DFT results

Calculations on hexagonal close-packed yttrium (+1.5% equibiaxial strain in (0001), other strain components zero) with PET-OMat-S (machine-learned potential) yield an E_strain of 3.658 meV per atom and a mean in-plane stress σ∥ (positive = tensile) of 1.182 GPa.
Calculations on 2H-copper(I) aluminate with DFT (PBEsol) yield a density ρ of 5.124 g/cm³, a mean NN distance of 1.869 Å, a lattice parameter a of 2.851 Å, a c lattice constant of 11.29 Å and a ⟨dNN⟩ (Al site, 6-fold coordination) of 1.908 Å. Experimentally, it has a = 2.858, c = 11.293 Å (diffraction). Experimentally, CuAlO2 (rhombohedral, R-3m) has a density of 5.104 g/cm³ (X-ray).
With PET-OMAD-S (machine-learned potential), we obtain for La1 Ru2 Si2 [Fmmm, no. 69] a GH of 65.09 GPa, a Young's modulus (Voigt–Reuss–Hill average) of 166.8 GPa, a ν_VRH of 0.281, a longitudinal sound speed in the polycrystalline material of 5.310 km/s, a polycrystalline shear wave velocity of 2.928 km/s and an elastic Debye temperature θD of 375.1 K. Measurements on La1 Ru2 Si2 (I4/mmm) find a Debye temperature of 320 K (polycrystal, calorimetric, low-temperature specific heat).
Calculations on L12 scandium trialuminide with DFT (PBEsol) yield a N(E) within ~0.2 eV of EF of 0.329 states/eV per atom, an average Fermi velocity of 7.151 10⁵ m/s, a Drude plasma energy ħω_p averaged over directions of 5.771 eV and an orientation-averaged ρλ product of 13.04 10⁻¹⁶ Ω m².